First-principles data

| formula | space group | system | theory | remark | result | expt. |
|---|---|---|---|---|---|---|
| palladium(II) selenide (PdSe) | #84 | - | r2SCAN+rVV10 | - | volume 20 Å³/atom | PdSe (P42/mbc): volume = 19.50 Å³/atom (153 K, diffraction) |
| ZnGeAsP | I212121 | (100) surface | DFT (r2SCAN) | - | surface energy 0.9 J/m2 | - |
| MgCoO2 | #11 | u: 10.7, double counting: following, bands: pbesol, kelvin: 600 | PBEsol+DMFT at 600 K with U = 10.7 eV, paramagnetic | - | paramagnet's gap by DMFT 5.0 eV; paramagnet's largest lasting local moment along one axis by DMFT 2.91 μB; largest instantaneous local moment along one axis by DMFT 2.92 μB | - |
| Ba3SiI2 | Fddd | - | the Wannier-Mott model (on r2SCAN's masses and permittivity) | by the Wannier-Mott model | calculated binding energy of the exciton that the optical gap counts 0.08 eV | - |
| Ca4AsBr5 | #12 | - | DFT (r2SCAN) | - | shear modulus 14 GPa; Young's modulus 34 GPa | - |
| MnPdO4 | Cmmm | - | r2SCAN+U | - | largest atomic moment 2.53 μB; magnetisation 0.00 T; size of the spin polarisation at Fermi level 0.00 %; lead of parallel spins over the best other order -4 meV per magnetic atom | - |
| Eu2IrGa3 | #8 | - | DFT (r2SCAN) | - | net moment 2.3 μB/atom | - |
| Cd3BeTe4 | #215 | - | hybrid DFT (HSE06) | - | calculated least direct gap 2.10 eV | - |